Simulation summary

Task: estimate the HSE06 result for V substituting for Cr in TiCr in P63/mmc (1 in 18) (remark: doubtful: the cells may differ in a second way, such as a distortion that only some of them made, so their differences needn't come from the stated change).
Answer: electronic density of states near the Fermi level (within about 0.4 eV) 0.834 states/eV per atom

Q: What does PET-OMat-S (machine-learned potential) give for Fe<sub>3</sub>Ni<sub>2</sub>Cu in C2?
A: The formation energy is 0.05 eV per atom.

Q: What does AM05 give for a neutral gallium-site vacancy (site 1 of 6) in Ga<sub>6</sub>P<sub>3</sub>As<sub>2</sub>Sb in Pmm2 (24 atoms per supercell)?
A: The theoretical largest spacing between adjacent energy levels near the Fermi level is 0.548 eV and the theoretical HOMO-LUMO gap is 0.000 eV.

Task: estimate the r²SCAN result for a neutral rhodium-site vacancy (site 1 of 3) in SrLa<sub>2</sub>Rh<sub>9</sub> in R-3m (36 atoms per supercell).
Answer: average outward breathing displacement of the defect's nearest neighbours 0.003 Å and largest displacement of a host atom 0.054 Å

Task: estimate the HISS result for vanadium substituting for cadmium in Cd<sub>2</sub>HgTe<sub>3</sub> in C2 (12.5% V doping).
Answer: theoretical largest spacing between adjacent energy levels near the Fermi level 1.734 eV, theoretical HOMO-LUMO gap 1.734 eV, net spin magnetization integrated over the cell 3 Bohr magnetons and largest single-site spin moment (m<sub>max</sub>) 2.830 Bohr magnetons

Q: What does HSE06 give for Zn substituting for Ga (next to 1 As and 3 P) in GaAl2PAs2 in P3m1 (1 in 8)?
A: The theoretical largest spacing between adjacent energy levels near the Fermi level is 1.940 eV and the theoretical HOMO-LUMO gap is 0.000 eV.

Q: What does r2SCAN+D3(BJ) give for Ti substituting for Ta in TaIr5Al4 in P4/mmm (1 in 4) (remark: doubtful)?
A: The electronic density of states near the Fermi level (within about 0.4 eV) is 0.206 states/eV per atom.

Q: What does HSE06 give for a (10-10) film of Ta<sub>2</sub>NbP<sub>3</sub> (~10 Å thick ({11-20} of the parent hexagonal lattice), outermost Ta replaced by W)?
A: The theoretical electronic band gap is 0.00 eV.

Q: What does r²SCAN give for sulfur substituting for fluorine in AuAgF<sub>6</sub> in P312 (1 in every 18 substituted)?
A: The net spin magnetization integrated over the cell is 1 Bohr magnetons and the largest single-site spin moment (m<sub>max</sub>) is 0.687 Bohr magnetons.

Task: estimate the GGA-PBEsol result for chromium substituting for copper in stannite-type Cu<sub>2</sub>ZnGeSe<sub>4</sub> (1 in every 8 substituted) (remark: doubtful: the moment doesn't fit the electron count, so bands are partly filled on this k-mesh).
Answer: net spin magnetization integrated over the cell 4.63 Bohr magnetons and largest single-site spin moment (m<sub>max</sub>) 3.356 Bohr magnetons

Q: What does HSE06 give for Ag<sub>4</sub>Al<sub>7</sub>(001) surface in C2/m (t<sub>film</sub> = 19.7 Å) (remark: doubtful: it includes the strain energy of another functional's geometry)?
A: The E<sub>surf</sub> is 1.00 J/m².

Task: estimate the r2SCAN+SOC result for TaMo<sub>2</sub>C in P6<sub>3</sub>/mmc.
Answer: volume 14.0 Å3/atom

Q: What does r2SCAN+rVV10 give for a 2D sheet of MnC2O6 in #148 (1L nanosheet)?
A: The magnetic moment is 0.33 μB per atom.

Q: What does HSE06 give for cubic spinel Zn2GeO4 in Fd-3m?
A: The hole effective mass (harmonic mean over directions) is 1.168 m_0.

Task: estimate the r²SCAN result for AgCuIn<sub>2</sub>Se<sub>4</sub>(100) surface in I-42m (t<sub>film</sub> = 14.8 Å).
Answer: average distance from each atom to its closest neighbor 2.471 Å, distance between the top and bottom atomic planes of the slab 15.44 Å and minimum distance between any two atoms 2.342 Å

Q: What does optPBE-vdW give for Mg<sub>7</sub>Pd<sub>2</sub>Ag(11-20) surface in P3m1 (t<sub>film</sub> = 9.2 Å) (remark: doubtful)?
A: The electronic density of states near the Fermi level (within about 0.2 eV) is 0.439 states/eV per atom.

Q: What does AM05 give for lanthanum substituting for barium in BaCoSO in P2<sub>1</sub>/m (1 in every 8 substituted) (remark: doubtful: it includes the strain energy of another functional's geometry)?
A: The substitution energy is -0.48 eV.

Q: What does OFR2 give for a neutral interstitial oxygen atom in Ca<sub>2</sub>PdCuP<sub>2</sub> in P-6m2 (24 atoms per supercell)?
A: The electronic density of states near the Fermi level (within about 0.4 eV) is 0.222 states/eV per atom.

Task: estimate the GGA-PBEsol result for a neutral sodium-site vacancy in NaMnSi<sub>2</sub>O<sub>6</sub> clinopyroxene (40 atoms per supercell).
Answer: net spin magnetization integrated over the cell 15 Bohr magnetons and largest single-site spin moment (m<sub>max</sub>) 3.194 Bohr magnetons

Q: What does HISS give for a sheet of CaSb<sub>2</sub>O<sub>4</sub> in C2/m (2-layer-thick film)?
A: The electron affinity (EA) is 1.79 eV.

Task: estimate the GGA-PBEsol result for LaNiCu<sub>2</sub>(11-20) surface in R3m (t<sub>film</sub> = 4.1 Å).
Answer: E<sub>surf</sub> 1.42 J/m²

Task: estimate the HSE06 result for Cs<sub>2</sub>CdTe<sub>2</sub> in Ibam.
Answer: a 8.035 Å, unit cell dimension b 15.48 Å, lattice constant c 7.500 Å, volumetric mass density 4.511 g/cc, average distance from each atom to its closest neighbor 3.287 Å and mean Cd–neighbor distance (4 nearest neighbors) 2.886 Å

Q: What does EV93 give for BaCu<sub>2</sub>P<sub>2</sub>(100) surface in P4/nmm (t<sub>film</sub> = 4.2 Å)?
A: The theoretical electronic band gap is 0.00 eV.

Q: What does r²SCAN give for antimony substituting for mercury in Mg<sub>2</sub>CdHgSe<sub>4</sub> in P1 (1 in every 4 substituted)?
A: The a is 4.299 Å, the unit cell dimension b is 7.417 Å, the lattice constant c is 7.456 Å, the average bond length at the dopant site (4 nearest neighbors) is 2.905 Å and the relative change in volume per atom is 1.180 %.

Task: estimate the GGA-PBEsol result for indium substituting for gallium in YCoGa in P31m (1 in every 9 substituted) (remark: doubtful: the cells may differ in a second way, such as a distortion that only some of them made, so their differences needn't come from the stated change).
Answer: electronic density of states near the Fermi level (within about 0.4 eV) 0.827 states/eV per atom

Task: estimate the PET-OMAD-S (machine-learned potential) result for BaCuSn<sub>2</sub>(001) surface in Cmcm (t<sub>film</sub> = 6.9 Å).
Answer: E<sub>surf</sub> 0.71 J/m²

Task: estimate the GGA-PBEsol result for silicon substituting for nitrogen (site 3 of 7) in Sc<sub>3</sub>In<sub>2</sub>Ga<sub>2</sub>N<sub>7</sub> in R3m (4.76% Si doping) (remark: doubtful).
Answer: net spin magnetization integrated over the cell 0.439 Bohr magnetons and largest single-site spin moment (m<sub>max</sub>) 0.086 Bohr magnetons

Q: What does HISS give for YNi<sub>4</sub>Ga<sub>2</sub>Al(10-10) surface in R-3m (t<sub>film</sub> = 5.8 Å) (remark: doubtful: it includes the strain energy of another functional's geometry)?
A: The E<sub>surf</sub> is 1.83 J/m².

Q: What does r²SCAN give for Cd<sub>3</sub>Hg<sub>2</sub>S<sub>5</sub>(010) surface in Imm2 (t<sub>film</sub> = 10.3 Å)?
A: The average distance from each atom to its closest neighbor is 2.513 Å, the distance between the top and bottom atomic planes of the slab is 8.615 Å and the minimum distance between any two atoms is 2.470 Å.

As measured, Al2O3 (corundum (alpha), R-3c) has an optical gap of 8.8 eV (300 K, optical spectroscopy).
Q: What does mBJ give for Rh2O3(II)-type Al<sub>2</sub>O<sub>3</sub>?
A: The theoretical largest spacing between adjacent energy levels near the Fermi level is 7.433 eV and the theoretical HOMO-LUMO gap is 7.433 eV.

Q: What does r²SCAN give for LaY<sub>2</sub>In in I-4m2?
A: The electronic density of states near the Fermi level (within about 0.4 eV) is 1.141 states/eV per atom.

Q: What does LAK give for a sheet of CrS<sub>2</sub> in R3m (1L)?
A: The IP is 6.08 eV.